Calculated properties

| compound | symmetry | system | functional | remark | result | observed |
|---|---|---|---|---|---|---|
| HfTiRuZn | I4/mmm | - | PBEsol | - | elastic constant C33 193.4 GPa; elastic constant C44 77.04 GPa; Poisson's ratio (Hill average) 0.303; longitudinal speed of sound in a polycrystal 5.021 km/s; transverse speed of sound in a polycrystal 2.670 km/s; elastic Debye temperature 353.6 K | - |
| ordered LiBa0.5Ca0.5Sb | P-3m1 | cell parameters taken from Li2BaCaAs2 | HSE06 | - | computed band gap 0.6 eV | - |
| TiNiSi | P4/nmm | cell parameters taken from ZrNiSi | PBEsol | - | resistivity times mean free path, ρλ (along c) 33.57 10⁻¹⁶ Ω m² | - |
| ordered Ga0.4Al0.6P0.6As0.4 | Imm2 | - | r2SCAN | doubtful | mean electron mass 0.37 electron masses | - |
| InBi | P4/nmm | - | PET-OMat-S (machine-learned potential) | - | volume 31 Å³ per atom | volume 29.88 Å³/atom (diffraction) |
| Y3InO | Pm-3m | on the lattice of Y3AlO | HSE12s | - | density of states within about 0.2 eV of the Fermi level 0.437 states/eV per atom | - |
| Mo4CuPt3 | Amm2 | - | HSE03+SOC | - | density of states within about 0.2 eV of the Fermi level 0.489 states/eV per atom | - |
| Na2ScInBr6 | R3 | - | PBEsol | - | mean electron mass 1.61 electron masses | - |
| Ga4B2As3Sb3 | P3m1 | - | PBEsol | - | volume 22 Å³ per atom | - |
| ordered In0.5Ga0.5S0.5Se0.5 | R3m | (0001)-plane biaxial strain: -1% | vdW-DF3-opt1 | - | volume 25 Å³ per atom | - |
| cubic ZnO2 | - | - | r2SCAN | - | lattice constant a 4.873 Å; density 5.591 g/cm³; mean distance to the nearest neighbour 1.687 Å | a = 4.871 Å (cubic, X-ray diffraction), density 5.5 g/cm³ (298 K) |
| K2HfCl2I4 | C2/m | - | PBEsol | - | volume 36 Å³ per atom | - |
| Gd2In2Se5S | Cm | - | HSE06+D3(BJ) | - | net moment 1.4 μB per atom | - |
| Mg4SbPN6 | Cm | - | PET-OMAD-S (machine-learned potential) | - | lowest optical phonon at the zone centre (negative if imaginary) 175.5 cm⁻¹ | - |
| BaSrIn | F-43m | - | HSE06 | - | computed band gap 0.0 eV | - |
| CaScZn4 | Pmmm | (001)-plane biaxial strain: -1% | vdW-DF2 | - | density of states within about 0.2 eV of the Fermi level 0.655 states/eV per atom; energy relative to the unstrained cell 1.385 meV/atom; mean in-plane stress, positive in tension -1.130 GPa | - |
| wolframite-type ScTaO4 | - | +1% axial strain in the [100] direction | r2SCAN | - | static permittivity 22 | - |
| SrTiN2 | P4/nmm | - | PBEsol | - | energy of formation -1.5 eV per atom | - |
| double perovskite Ba2MgTeO6 | - | - | rSCAN | - | volume 13 Å³ per atom | - |
| CdZrF6 | Fm-3m | - | r2SCAN | - | static permittivity 6 | - |
| In2BNP2 | Cm | uniaxial strain ∥ [001]: -2.25%, transverse dimensions constant | PBEsol | - | density of states within about 0.2 eV of the Fermi level 0.054 states/eV per atom; energy relative to the unstrained cell 4.581 meV/atom; uniaxial stress, positive in tension -3.955 GPa | - |
| ordered In0.5Al0.5Cl3 | C2 | +1% biaxial strain in (001), no Poisson relaxation | r2SCAN+D3(BJ) | - | lowest optical phonon at the zone centre (negative if imaginary) 83.58 cm⁻¹ | - |
| Nb2CoPd3 | C2 | - | PBEsol | - | longitudinal speed of sound in a polycrystal 5.494 km/s; transverse speed of sound in a polycrystal 2.658 km/s; elastic Debye temperature 363.7 K | - |
| CuGa2AsS2 | I-4m2 | - | LDA | without LO-TO splitting | top optical phonon 358 cm⁻¹ | - |